DFT (PBE) gives Sn substituting for Bi in Ba2BiTaO6 (R-3) (1 in 4) a cell parameter a of 6.120 angstrom, a unit-cell parameter c of 14.84 angstrom, a ⟨d⟩ from the doped site to its 6 NNs of 2.294 angstrom and a relative change in mean atomic volume of -1.258 %. DFT (r2SCAN) gives In_{Ge} (next to 1 Ge and 3 Sn) in SnGeSi (P3m1) (site fraction 1/8) a cell parameter a of 4.172 angstrom, a unit-cell parameter c of 10.41 angstrom, a ⟨d⟩ from the doped site to its 4 NNs of 2.690 angstrom and a relative change in mean atomic volume of 1.562 %. DFT (PBE) gives tetragonal SrTiO3 a cell parameter a of 5.555 angstrom, a unit-cell parameter c of 7.893 angstrom, a density of 5.003 g/cm³, a ⟨dNN⟩ of 2.111 angstrom and a mean nearest-neighbour (NN) distance of strontium for a coordination number of 12 of 2.784 angstrom. In experiments on it, a = 5.511, c = 7.796 Å (diffraction). In experiments on SrTiO3 (Pm-3m), the density is 5.13 g/cm³ (specific gravity). DFT (PBE) gives Mg5S3Te2 (I-4m2) a cell parameter a of 4.295 angstrom, a unit-cell parameter c of 29.36 angstrom, a density of 2.900 g/cm³, a ⟨dNN⟩ of 2.580 angstrom and a smallest interatomic separation of 2.493 angstrom. DFT (PBE) predicts that O_{F} (2-fold site) in Y4As3F3 (P2/m) (16.7% O substitution) has a cell parameter a of 5.991 angstrom, a length of lattice vector b of 4.417 angstrom, a unit-cell parameter c of 8.868 angstrom, a ⟨d⟩ from the doped site to its 2 NNs of 1.993 angstrom and a relative change in mean atomic volume of -0.778 %. DFT (r2SCAN) gives Al6PN2As3 (P31m) a cell parameter a of 6.338 angstrom and a unit-cell parameter c of 6.032 angstrom. DFT (PBEsol) gives Sn_{In} in chalcopyrite CuInSe2 (I-42d) (+1.5% equibiaxial strain parallel to (001), Sn doping level 25%) a cell parameter a of 5.849 angstrom, a unit-cell parameter c of 11.51 angstrom, a ⟨d⟩ from the doped site to its 4 NNs of 2.729 angstrom and a relative change in mean atomic volume of 1.230 %. DFT (PBE) predicts that Te_{Se} in wurtzite CdSe (P63mc) (site fraction 1/18) has a cell parameter a of 4.399 angstrom, a unit-cell parameter c of 7.183 angstrom, a ⟨d⟩ from the doped site to its 4 NNs of 2.822 angstrom and a relative change in mean atomic volume of 1.128 %. DFT (PBE) gives an isolated sheet of NbSSe a cell parameter a of 3.429 angstrom, a ⟨dNN⟩ of 2.525 angstrom, a thickness d from the bottommost to the topmost atom of 3.204 angstrom and a mean nearest-neighbour (NN) distance of niobium for a coordination number of 6 of 2.548 angstrom. DFT (PBE) predicts that Cd2SSe (P3m1) has a cell parameter a of 4.291 angstrom, a unit-cell parameter c of 7.007 angstrom, a density of 4.992 g/cm³, a ⟨dNN⟩ of 2.600 angstrom and a smallest interatomic separation of 2.572 angstrom. DFT (PBEsol) gives Li substituting for Zn in ZnIn2S4 (I41/amd) (1 in 4) a cell parameter a of 7.469 angstrom, a unit-cell parameter c of 10.67 angstrom, a ⟨d⟩ from the doped site to its 4 NNs of 2.415 angstrom and a relative change in mean atomic volume of 0.432 %. DFT (r2SCAN) gives CsKF2 (P4/mmm) a cell parameter a of 4.067 angstrom, a unit-cell parameter c of 5.733 angstrom, a density of 3.677 g/cm³, a ⟨dNN⟩ of 2.867 angstrom and a smallest interatomic separation of 2.867 angstrom. DFT (PBEsol) gives Zn3S2Se (R3) a cell parameter a of 6.667 angstrom and a unit-cell parameter c of 18.97 angstrom. PBE+D3(BJ) gives S (Pbam) a cell parameter a of 4.099 angstrom, a length of lattice vector b of 8.066 angstrom, a unit-cell parameter c of 2.454 angstrom, a density of 2.624 g/cm³, a ⟨dNN⟩ of 2.057 angstrom and an average distance from S to the nearest atom of 2.057 angstrom. Measurements on S (octahedral (orthorhombic), Fddd) find a density of 2.07 g/cm³ (273 K). DFT (r2SCAN) gives Rb2SiF6 (Fm-3m) a cell parameter a of 8.386 angstrom, a density of 3.526 g/cm³, a ⟨dNN⟩ of 1.989 angstrom and a smallest interatomic separation of 1.702 angstrom. When it is measured, a = 8.392 Å (single crystal, 100 K, single-crystal X-ray diffraction) and the density is 3.332 g/cm³ (293 K). r2SCAN+D3(BJ) predicts that Mo3ReS6Se2 (Cm) has a cell parameter a of 25.67 angstrom, a length of lattice vector b of 3.196 angstrom and a unit-cell parameter c of 5.536 angstrom. DFT (PBE) predicts that Sn_{Al} (site 7 of 7) in Al13Os4 (P-1) (site fraction 1/26) has a cell parameter a of 4.282 angstrom, a length of lattice vector b of 7.901 angstrom, a unit-cell parameter c of 9.101 angstrom, a ⟨d⟩ from the doped site to its 12 NNs of 2.846 angstrom and a relative change in mean atomic volume of 1.588 %. DFT (r2SCAN) predicts that InNbO4 (P2/c) has a cell parameter a of 4.862 angstrom, a length of lattice vector b of 5.803 angstrom, a unit-cell parameter c of 5.158 angstrom, a density of 6.201 g/cm³, a ⟨dNN⟩ of 1.955 angstrom and a conventional unit cell angle β of 91.03 degrees. When it is measured, a = 4.836, b = 5.771, c = 5.144 Å (powder X-ray diffraction, on the paper's own axes). DFT (r2SCAN) predicts that MgSnN2 (R3m) has a cell parameter a of 3.406 angstrom and a unit-cell parameter c of 16.79 angstrom. DFT (PBE) gives N_{C} in MgCu2ZrC2 (P4/mmm) (12.5% N substitution) a cell parameter a of 4.611 angstrom, a unit-cell parameter c of 3.787 angstrom, a ⟨d⟩ from the doped site to its 2 NNs of 1.908 angstrom and a relative change in mean atomic volume of -0.774 %. DFT (r2SCAN) predicts that anti-NiAs-type NbN has a cell parameter a of 2.969 angstrom, a unit-cell parameter c of 5.582 angstrom, a density of 8.332 g/cm³, a ⟨dNN⟩ of 2.210 angstrom and a smallest interatomic separation of 2.210 angstrom. Measurements on it find a = 2.968, c = 5.535 Å (δ (NbN II), hexagonal, X-ray powder diffraction). Measurements on NbN (hexagonal) find a density of 8.4 g/cm³. DFT (PBEsol) predicts that RhNiAs (P4/nmm) has a cell parameter a of 3.559 angstrom and a unit-cell parameter c of 6.113 angstrom. As measured, it has a = 3.55, c = 6.157 Å (powder X-ray diffraction). DFT (PBEsol) predicts that Cr2AlB2 (Cmmm) has a cell parameter a of 2.904 angstrom, a length of lattice vector b of 10.97 angstrom and a unit-cell parameter c of 2.901 angstrom. Measurements on Cr2AlB2 (Cmmm) find a = 2.939, b = 11.06, c = 2.971 Å (powder X-ray diffraction, on the paper's own axes). r2SCAN+rVV10 predicts that MgSn5O6 (Pmm2) has a cell parameter a of 3.778 angstrom, a length of lattice vector b of 11.41 angstrom, a unit-cell parameter c of 4.766 angstrom, a density of 5.771 g/cm³, a ⟨dNN⟩ of 2.128 angstrom and a mean nearest-neighbour (NN) distance of tin for a coordination number of 4 of 2.206 angstrom. DFT (r2SCAN) predicts that Al substituting for Ge in NbTi3Si2Ge2 (Pmmm) (12.5% Al) has a cell parameter a of 3.636 angstrom, a length of lattice vector b of 4.556 angstrom, a unit-cell parameter c of 7.525 angstrom, a ⟨d⟩ from the doped site to its 12 NNs of 2.766 angstrom and a relative change in mean atomic volume of 0.082 %. PBE+D3(BJ) gives Ga_{Sn} in HfSnS2Te2 (P3m1) ((0001)-oriented, in-plane biaxial strain of -0.5%, 1 of 4 sites doped) a cell parameter a of 3.774 angstrom, a unit-cell parameter c of 12.70 angstrom, a ⟨d⟩ from the doped site to its 6 NNs of 2.677 angstrom and a relative change in mean atomic volume of -0.074 %. PBE+D3(BJ) gives Cl_{S} in MoSSe (R3m) (doped with 6.25% chlorine, biaxially strained by -3% in the ordered crystal's own (0001) plane) a cell parameter a of 3.120 angstrom, a unit-cell parameter c of 18.80 angstrom, a ⟨d⟩ from the doped site to its 3 NNs of 2.461 angstrom and a relative change in mean atomic volume of 0.417 %. DFT (PBEsol) gives a (110) slab of CaTe (≈9-Å-thick layer) a cell parameter a of 4.453 angstrom, a length of lattice vector b of 6.297 angstrom, a ⟨dNN⟩ of 3.046 angstrom and a thickness d from the bottommost to the topmost atom of 6.909 angstrom. DFT (PBEsol) gives AuGa2 (Fm-3m) a cell parameter a of 6.085 angstrom, a density of 9.915 g/cm³, a ⟨dNN⟩ of 2.635 angstrom and a smallest interatomic separation of 2.635 angstrom. Measurements on it find a = 6.076 Å. DFT (PBEsol) gives Si_{Ga} (site 2 of 2) in Ga3AlP4 (Pmm2) (site fraction 1/12) a cell parameter a of 3.832 angstrom, a length of lattice vector b of 7.668 angstrom, a unit-cell parameter c of 5.444 angstrom, a ⟨d⟩ from the doped site to its 4 NNs of 2.276 angstrom and a relative change in mean atomic volume of -0.888 %. DFT (PBEsol) gives InGaAs2 (Cm) a cell parameter a of 7.196 angstrom, a length of lattice vector b of 4.154 angstrom, a unit-cell parameter c of 7.223 angstrom, a density of 5.452 g/cm³, a ⟨dNN⟩ of 2.500 angstrom and a mean nearest-neighbour (NN) distance of arsenic for a coordination number of 4 of 2.549 angstrom. PBE+D3(BJ) predicts that W2MoS4Se2 (Cm) has a cell parameter a of 12.40 angstrom, a length of lattice vector b of 3.196 angstrom, a unit-cell parameter c of 9.604 angstrom, a density of 7.655 g/cm³, a ⟨dNN⟩ of 2.430 angstrom and a conventional unit cell angle β of 121.3 degrees.